Computed values

Pb4(BO3)2(SO4) [P21/c] / BEEF-vdW / volume 15.8 Å³/atom; vs experimental value: volume = 14.55 Å³/atom (294 K, diffraction)